Simulation summary

When substitutional Cu on the Cd site (site 2 of 2) in MgHgCdTe$_3$ (space group P3m1) (16.7% Cu) is calculated with DFT-r2SCAN, the lattice constant a is 4.590 Å, the lattice constant c is 22.48 Å, the mean distance from the doped site to its 4 nearest neighbours is 2.596 Å and the change in volume per atom is -2.005 %.
When substitutional Zr on the Mo site in TaMoN (space group P4/nmm) (1 in 8) is calculated with DFT-r2SCAN, the lattice constant a is 3.093 Å, the lattice constant c is 7.859 Å, the mean distance from the doped site to its nearest neighbour is 2.317 Å and the change in volume per atom is 1.624 %.
When substitutional Y on the Ti site in 1T-TiS$_2$ (1 in 9) is calculated with r²SCAN+D3(BJ), the lattice constant a is 3.473 Å, the lattice constant c is 5.635 Å, the mean distance from the doped site to its 6 nearest neighbours is 2.634 Å and the change in volume per atom is 3.007 %.
When La substituting for Sc in ScZrRuCo (space group P4mm) (1 in 8) is calculated with DFT-r2SCAN, the lattice constant a is 3.227 Å, the lattice constant c is 6.483 Å, the mean distance from the doped site to its 14 nearest neighbours is 3.067 Å and the change in volume per atom is 2.303 %.
When Co$_{13}$Ga$_3$ (space group Amm2) is calculated with DFT-PBEsol, the lattice constant a is 7.153 Å, the lattice constant b is 6.771 Å and the lattice constant c is 7.179 Å.
When substitutional S on the Te site in K$_2$Na$_2$SeTe (space group P4mm) (1 in 8) is calculated with DFT-r2SCAN, the lattice constant a is 4.866 Å, the lattice constant c is 7.940 Å, the mean distance from the doped site to its 9 nearest neighbours is 3.214 Å and the change in volume per atom is -1.774 %.
We ran DFT-r2SCAN on substitutional Y on the Sc site in ScGeSe (space group P4/nmm) (12.5% Y) and found that its lattice constant a is 3.718 Å, its lattice constant c is 8.683 Å, its mean distance from the doped site to its 9 nearest neighbours is 2.976 Å and its change in volume per atom is 1.965 %.
When Na$_2$TcI$_6$ (space group R$\bar{3}$) is calculated with r²SCAN+rVV10, the lattice constant a is 7.501 Å and the lattice constant c is 18.85 Å.
We ran DFT-r2SCAN on substitutional Si on the C site (next to 2 Ti and 4 Zr) in ZrTi$_2$C$_3$ (space group I4/mmm) (1 in 15) and found that its lattice constant a is 3.221 Å, its lattice constant c is 13.47 Å, its mean distance from the doped site to its 6 nearest neighbours is 2.418 Å and its change in volume per atom is 3.804 %.
We ran DFT-HSE06 on Ga substituting for Pb in BaPbHf2O6 (space group Amm2) (1 in 4) and found that its lattice constant a is 8.288 Å, its lattice constant b is 5.896 Å, its lattice constant c is 5.919 Å, its mean distance from the doped site to its nearest neighbour is 2.027 Å and its change in volume per atom is -0.026 %.
When Ni substituting for Zn (14-fold site) in LaPd4Zn8 (space group C2/m) (1 in 16) is calculated with DFT-r2SCAN, the lattice constant a is 10.19 Å, the lattice constant b is 8.791 Å, the lattice constant c is 5.461 Å and the change in volume per atom is -0.720 %.
When substitutional Sb on the Pb site in Mg$_2$PbMnO$_6$ (space group R3) (1 in 4) is calculated with DFT-r2SCAN, the lattice constant a is 5.172 Å, the lattice constant c is 13.86 Å, the mean distance from the doped site to its 6 nearest neighbours is 2.021 Å and the change in volume per atom is -0.446 %.
When AgCu$_3$ (space group P4/mmm) is calculated with DFT-r2SCAN, the lattice constant a is 2.711 Å and the lattice constant c is 7.044 Å.
We ran DFT-r2SCAN on Ag$_3$Te (space group Pm$\bar{3}$m) and found that its lattice constant a is 4.316 Å.
We ran rev-vdW-DF2 on tolbachite (CuCl$_2$) (space group C2/m) and found that its lattice constant a is 6.839 Å, its lattice constant b is 3.316 Å, its lattice constant c is 6.531 Å, its density is 3.473 g/cm³, its mean distance to the nearest neighbour is 2.286 Å and its β of the conventional cell is 119.8 °. When CuCl2 (C2/m) is measured, a = 6.904, b = 3.3, c = 6.824 Å (298 K, powder X-ray diffraction, on the paper's own axes) and the density is 3.4 g/cm³ (tolbachite).
We ran DFT-r2SCAN on HfZrTi$_2$N$_4$ (space group P4mm) and found that its lattice constant a is 3.129 Å and its lattice constant c is 8.830 Å.
We ran DFT-r2SCAN on substitutional Co on the Rh site in Rh$_2$ZnGe (space group P4/mmm) (1 in 16) and found that its lattice constant a is 2.997 Å, its lattice constant c is 5.997 Å, its mean distance from the doped site to its 14 nearest neighbours is 2.741 Å and its change in volume per atom is -0.811 %.
When CaPtPb$_2$O$_6$ (space group Cmmm) is calculated with DFT-r2SCAN, the lattice constant a is 7.566 Å, the lattice constant b is 10.69 Å and the lattice constant c is 3.490 Å.
When substitutional Sb on the Cd site (site 2 of 2) in Cd$_2$HgZn$_3$Se$_6$ (space group P3m1) (12.5% Sb) is calculated with DFT-r2SCAN, the lattice constant a is 4.154 Å, the lattice constant c is 20.98 Å, the mean distance from the doped site to its 4 nearest neighbours is 2.809 Å and the change in volume per atom is 1.134 %.
When CaMgAgGa (space group F-43m) is calculated with DFT-r2SCAN, the lattice constant a is 6.972 Å, the density is 4.743 g/cm³, the mean distance to the nearest neighbour is 3.019 Å and the shortest distance between two atoms is 3.019 Å.
We ran DFT-r2SCAN on substitutional Ga on the Al site (site 1 of 2) in ordered In$_{1.5}$Al$_{0.5}$O$_3$ (space group R$\bar{3}$) (1 in 4) and found that its lattice constant a is 8.883 Å, its lattice constant c is 10.52 Å, its mean distance from the doped site to its 6 nearest neighbours is 1.980 Å and its change in volume per atom is 0.933 %.
We ran DFT-r2SCAN on Cd$_4$Zn$_4$S$_3$Se$_5$ (space group P3m1) and found that its lattice constant a is 4.084 Å and its lattice constant c is 27.08 Å.
We ran r²SCAN+D3(BJ) on substitutional In on the Sn site (site 4 of 5) in ordered SnS$_{0.8}$Se$_{1.2}$ (space group P3m1) (1 in 15) and found that its lattice constant a is 3.752 Å, its lattice constant c is 30.66 Å, its mean distance from the doped site to its 6 nearest neighbours is 2.696 Å and its change in volume per atom is -0.103 %.
When HfZrCoAs (space group P2$_1$/m) is calculated with DFT-r2SCAN, the lattice constant a is 5.303 Å, the lattice constant b is 3.669 Å, the lattice constant c is 7.546 Å, the density is 9.682 g/cm³, the mean distance to the nearest neighbour is 2.527 Å and the β of the conventional cell is 109.5 °.